- GeMn₂Se₄ [I4̄2m, #121], uniaxial strain ε = -2.4% along [001]: PBEsol lattice constant a 5.602 Å, lattice constant c 10.73 Å, density 4.916 g/cm³, mean distance to the nearest neighbour 2.407 Å, shortest distance from Ge to its first shell of neighbours 2.392 Å, longest distance from Ge to its first shell of neighbours 2.392 Å [experimental value: unstrained GeMn2Se4 (orthorhombic): density 5.062 g/cm³ (X-ray density from lattice parameters)]
- MnFe3Pt12 [Im-3m]: MACE-MPA-0 (machine-learned potential) (remark: not the ground state) shear modulus (Hill average) 95.25 GPa, Young's modulus (Hill average) 252.8 GPa, elastic constant C11 339.2 GPa, elastic constant C12 196.2 GPa, elastic constant C44 115.4 GPa, Poisson's ratio (Hill average) 0.327
- Hg₂S₅Se₂Zn₅ [R3m, #160]: PBEsol volume 21.8 Å³ per atom
- TiMo3S2Te6 [P3m1], at 3 GPa: MVS density of states within about 0.4 eV of the Fermi level 0.266 states/eV per atom
- MnGaAl2 [I4/mmm]: HSE06 net moment 0.89 μB per atom
- Bi₂OS₂ [P4/nmm, #129], pressure: 2 GPa: DD-r²SCANH calculated smallest direct gap 1.252 eV [experimental value: Bi2OS2 (tetragonal layered, CeOBiS2 type, P4/nmm) at ambient pressure: band gap 0.99 eV (powder, diffuse reflectance)]
- C20H14N2O8 [P-1]: DD-RSH-CAM calculated band gap 4.03 eV
- InF, sheet: r2SCAN ionization potential 5.08 eV
- ordered LaZn₃Si₀.₅Ge₀.₅ [Amm2, #38]: r2SCAN volume 19.0 Å³ per atom
- O₄PdPtRb₂ [P1, #1]: SevenNet-0 (machine-learned potential) transverse speed of sound in a polycrystal 1.537 km/s, elastic Debye temperature 181.6 K
- Al₅Bi₃P₂ [Imm2, #44]: MACE-MPA-0 (machine-learned potential) volume 27.2 Å³ per atom
- C₂Ga₂HfV₃ [P3m1, #156]: PET-OMAD-S (machine-learned potential) elastic constant C44 128.5 GPa, Poisson's ratio (Hill average) 0.223, longitudinal speed of sound in a polycrystal 6.083 km/s, transverse speed of sound in a polycrystal 3.632 km/s, elastic Debye temperature 514.4 K
- InIrS₄ [P2/m, #10]: PBEsol (remark: doubtful: the gap is so narrow that the bands may be inverted) mean electron mass 0.35 electron masses
- O₈S₂Sn [C2/m, #12]: HSE06 calculated smallest direct gap 4.875 eV, median energy of the optical transitions 13.30 eV
- BiAsTe3 [R3m]: r²SCAN+D4 volume 31.6 Å³ per atom
- ordered Mg₀.₂₅Zn₀.₅Hg₀.₂₅Se [C2, #5]: HSE06 lattice constant a 8.342 Å, lattice constant b 11.65 Å, lattice constant c 5.900 Å, density 5.497 g/cm³, mean distance to the nearest neighbour 2.509 Å